Formula; Symmetry; Case; Functional; Remark; Result; experimental value
NiSeO3; No. 62; -; r2SCAN; not the ground state; net magnetic moment μ 0.4 μB/atom; -
C4H4N8O2; No. 14; -; rVV10; without LO-TO splitting; highest phonon wavenumber at q = 0 (without LO–TO splitting) 3268 cm⁻¹; -
La2Ag3Pd; No. 25; -; r2SCAN+rVV10; -; formation enthalpy -0.4 eV per atom; -
Pb2MoO4; I4/mmm; -; PBEsol+DMFT; -; "maximum long-time d-shell magnetic moment in the paramagnetic phase 0.756 μ_B; max. d-shell μ_inst 1.817 μ_B; quasiparticle mass renormalization 1.863"; -
Cu2Co2In3Sn; No. 25; -; MACE-MPA-0 (machine-learned potential); -; formation enthalpy 0.1 eV per atom; -
C8H6Te2; No. 14; P = 1.5 GPa; LDA; -; calculated Eg^dir 1.691 eV; -
WMoS3Se; -; sheet, -2% in-plane uniaxial strain perpendicular to the shortest lattice vector; PBEsol; doubtful; valence band maximum below the vacuum level 5.8 eV; -
Sn4GeS4Se6; P3m1; +3.6% uniaxial strain along [0001]; HSE06+D3; -; "calculated Eg^dir 1.057 eV; E_strain 1.246 meV atom⁻¹; σ (uniaxial, tension positive) 0.492 GPa"; -
AgBiSiSe4; C2; I-4 order; PET-OMAD-S (machine-learned potential); -; volume 26 Å^3/atom; -
Tl2SnCl6; No. 225; (001) plane strained biaxially by -1.5%; PBEsol; -; "lowest q = 0 optical phonon frequency ν_opt (minus sign if imaginary) -33.71 cm⁻¹; direction-averaged optical dielectric constant 4.123; polarization-averaged long-wavelength refractive index 2.031"; unstrained Tl2SnCl6 (Fm-3m): refractive index 1.886 (powder, at 589 nm, grain immersion in white light)
CaCdAs; C2/m; -; PBEsol; -; "Voigt–Reuss–Hill shear modulus 24.87 GPa; Young's modulus (Voigt–Reuss–Hill average) 64.06 GPa; VRH Poisson's ratio 0.288; longitudinal sound velocity vl (polycrystalline) 4.063 km/s; transverse elastic wave velocity in the polycrystal 2.218 km/s"; -
ZrTiAg8; C2/m; -; EAM (force field); -; bulk modulus K 94 GPa; -
Nb2Rh; No. 69; -; r2SCAN; -; formation enthalpy -0.3 eV per atom; -
Rh4CoAl5; No. 123; -; r2SCAN; -; "near-Fermi-level density of states (DOS, window half-width ≈ 0.2 eV) 0.225 states/eV per atom; spin polarisation in the vicinity of the Fermi level 17.67 %; Voigt–Reuss–Hill shear modulus 119.8 GPa; Young's modulus (Voigt–Reuss–Hill average) 301.0 GPa; stiffness matrix element C11 352.7 GPa; stiffness matrix element C12 135.8 GPa"; -
C10H4N2S2; P21/c; -; r2SCAN+D4; -; volume 12 Å^3/atom; volume 12.86 Å³/atom (293 K, diffraction)
Fe2CrMn; No. 225; -; PBEsol; -; volume 11 Å^3/atom; -
Ca2Ta2O7; No. 227; uniaxially strained by -1% along [110]; r2SCAN; -; "orientationally averaged effective hole mass (harmonic average) 1.760 mₑ; E_strain 1.239 meV atom⁻¹; σ (uniaxial, tension positive) -2.775 GPa"; -
NbNi8; I4/mmm; +0.75% biaxial strain in the (100) plane; SevenNet-l3i5 (machine-learned potential); -; "E_strain 1.217 meV atom⁻¹; average in-plane normal stress (+ tensile, − compressive) 2.255 GPa"; -
CuCd2GaS4; No. 121; -; SCAN+rVV10; -; calculated band gap 0.9 eV; -
Nb2WSi3C6; P3m1; -; vdW-DF3-opt1; -; volume 12 Å^3/atom; -
C6H6S6; No. 14; uniaxially strained by +2.4% along [010]; r2SCAN+D4; -; volume 14 Å^3/atom; unstrained C6H6S6 (P21/c): volume 13.81 Å³/atom (293 K, diffraction)
CuYS2; No. 115; -; PET-OMat-S (machine-learned potential); doubtful: the cell is unstable against strain in DFT; "stiffness matrix element C44 0.39 GPa; VRH Poisson's ratio 0.463"; -
C3H6N8; No. 2; -; rVV10; doubtful: the cell isn't fully relaxed; orientationally averaged effective hole mass (harmonic average) 2.574 mₑ; -
InGa3AsSb3; Pmm2; on the lattice of InAl3AsSb3; PBEsol; -; calculated band gap 0.0 eV; -
WCu7; No. 225; -; HSE06; without LO-TO splitting; highest phonon wavenumber at q = 0 (without LO–TO splitting) 238 cm⁻¹; -
AuSe2Br6; No. 2; P = 1 GPa; r2SCAN+D3(BJ); -; volume 29 Å^3/atom; -
PbHg4S5; No. 139; -; PBEsol; -; calculated band gap 0.0 eV; -
MgAgAs-type LuNiSb; -; -; PBEsol; -; "VRH Poisson's ratio 0.240; longitudinal sound velocity vl (polycrystalline) 4.466 km/s; transverse elastic wave velocity in the polycrystal 2.613 km/s; Debye temperature ΘD from the average sound velocity 319.8 K"; longitudinal speed of sound 4.5 km/s (polycrystal, 295 K, ultrasonic pulse measurement), transverse speed of sound 2.585 km/s (polycrystal, 295 K, ultrasonic pulse measurement)
NiAl; P213; -; r2SCAN; -; "near-Fermi-level density of states (DOS, window half-width ≈ 0.2 eV) 0.334 states/eV per atom; relative energy E_rel vs. the CsCl-type polymorph 37.73 meV atom⁻¹"; -
full-Heusler HfNi2Sn; No. 225; -; rSCAN; -; volume 15 Å^3/atom; volume 15.19 Å³/atom (diffraction)
Co5In2Ni; No. 160; -; r2SCAN; -; volume 14 Å^3/atom; -
CdBeSSe; No. 160; -; r2SCAN; -; orientationally averaged effective hole mass (harmonic average) 0.424 mₑ; -